Calculated properties

Calculations on tetragonal YFe2Si2 (space group I4/mmm) (+2% biaxial strain in the (001) plane) with PBEsol yield a mean atomic volume of 14.9 Å³ per atom.
With PBEsol, we obtain for rhombohedral Sn5C4Ge (space group R3m) (at 10 GPa) a mean atomic volume of 16.5 Å³ per atom.
Calculations on Ge4SSe2Te (space group Pm) (+1% biaxial strain in the (001) plane, other dimensions held) with GLLB-SC yield a computed Eg (direct) of 1.272 eV.
Calculations on SiSn (space group Pmma) (+1.5% biaxial strain in the (001) plane, other dimensions held) with PET-MAD-S 1.6 (machine-learned potential) yield a minimum optical phonon frequency ω_min at the Γ point (imaginary modes negative) of 78.03 cm^-1.
Calculations on rhombohedral La2PbHfO6 (space group R-3) with r2SCAN+rVV10 yield a computed band gap Eg of 2.51 eV.
With MACE-MPA-0 (machine-learned potential), we obtain for Ca2TiRuO6 (space group I4/m) a minimum optical phonon frequency ω_min at the Γ point (imaginary modes negative) of -111.0 cm^-1.
With PBE, we obtain for hexagonal ZrCo6Ge6 (space group P6/mmm) a density of states within about 0.4 eV of the Fermi energy of 0.766 states/eV per atom.
Calculations on rhombohedral VTaC2 (space group R-3m) (+2.25% uniaxial strain along [0001], other dimensions held) with PBE yield a density of states within about 0.2 eV of the Fermi energy of 0.426 states/eV per atom, a ⟨vF⟩ of 4.707 10⁵ m/s, a total energy per atom referenced to zero strain of 8.641 meV atom⁻¹ and an axial stress under uniaxial loading (tensile positive) of 12.00 GPa.
With rSCAN, we obtain for trigonal Ga6Al2P7As (space group P3m1) a directional harmonic mean hole mass ⟨1/mh*⟩⁻¹ of 0.346 m₀.
With PBEsol, we obtain for rhombohedral NiO (nickel oxide) (space group R-3m) (+1.2% biaxial strain in the (11-20) plane) a c-axis length of 7.175 Å, a density ρ of 7.016 g/cc, a mean nearest-neighbour distance of 2.059 Å, a shortest center-to-vertex distance in the Ni coordination polyhedron of 2.059 Å, a largest Ni–ligand distance in the first coordination shell of 2.085 Å and a strain perpendicular to the (11-20) plane of -1.271 %. Experiment gives unstrained NiO (R-3m) a = 2.95, c = 7.212 Å (2 K, neutron powder diffraction). Experiment gives unstrained NiO (trigonal, R-3m) a density of 6.853 g/cm³ (300 K, X-ray density).
Calculations on trigonal Na2BaMgP2O8 (space group P-3m1) with PBEsol yield a static dielectric constant of 11.6.
With GFN1-xTB (tight binding), we obtain for trigonal Ge2C (space group P3m1) (at 6 GPa) a density of states within about 0.4 eV of the Fermi energy of 0.134 states/eV per atom.
Calculations on monoclinic Ta3IrO8 (space group P2/m) with PET-OMat-S (machine-learned potential) yield a compression modulus of 233 GPa.
With LDA, we obtain for Hf2TaTiO8 (space group Pmm2) a maximum atom-resolved spin moment of 0.745 Bohr magnetons.
Calculations on rhombohedral Ti3HfCN3 (space group R3m) (+4.5% biaxial strain in the (0001) plane, other dimensions held) with r2SCAN yield a mean nearest-neighbour distance of 2.208 Å, a shortest center-to-vertex distance in the N coordination polyhedron of 2.170 Å and a largest N–ligand distance in the first coordination shell of 2.309 Å.
Calculations on rock salt tin antimonide (+2.4% biaxial strain in the (001) plane) with r2SCAN+rVV10 yield a mean atomic volume of 29.7 Å³ per atom. Experimentally, unstrained SnSb (Fm-3m) has a volume of 28.79 Å³/atom (diffraction).